Simulation summary

When wurtzite ZnS (space group P63mc) is calculated with GGA-PBEsol, the calculated band gap is 2.15 eV. Experiment gives it a band gap of 3.91 eV (2H, 2 K, gap at Gamma). We ran EAM (force field) on awaruite (Ni₃Fe) and found that its bulk modulus is 159 GPa. When YTe (space group P6̄m2) (biaxial ε_∥ = +2.25%, (0001) plane) is calculated with GGA-PBEsol, the density of states within about 0.2 eV of the Fermi level is 1.365 states/eV per atom, the mean Fermi velocity is 2.644 10⁵ m/s, the energy relative to the unstrained cell is 9.249 meV/atom and the mean in-plane stress, positive in tension is 2.215 GPa. When MnCoBi (space group Pnma) is calculated with PW91, the density of states within about 0.4 eV of the Fermi level is 0.726 states/eV per atom, the spin polarisation near the Fermi level is -10.60 % and the largest spin moment on one atom is 3.273 μB. We ran DFT-LDA on BaSrTi₂O₆ (space group Fm3̄m) (biaxial ε_∥ = -1.5%, (001) plane) and found that its calculated smallest direct gap is 1.734 eV. Measurements on BaSrTi2O6 (alloy, Pm-3m) find a smallest direct gap of 3.96 eV (film, optical transmittance). We ran SevenNet-l3i5 (machine-learned potential) on Co₃Ni₅Si₈ (space group Pm) (uniaxially strained by +1% along [001]) and found that its volume is 12.1 Å³/atom. When La₂Ag₄PbGa (space group R3̄m) (+5.4% shear deformation between [11̄00] and [0001]) is calculated with DFT-LDA, the density of states within about 0.2 eV of the Fermi level is 0.306 states/eV per atom, the energy relative to the unstrained cell is 1.597 meV/atom and the shear stress is 0.683 GPa. We ran PW91 on Mg₄As₂S (space group P3m1) (P3m1-type order, 50% pairs of dissimilar atoms) and found that its volume is 28.1 Å³/atom.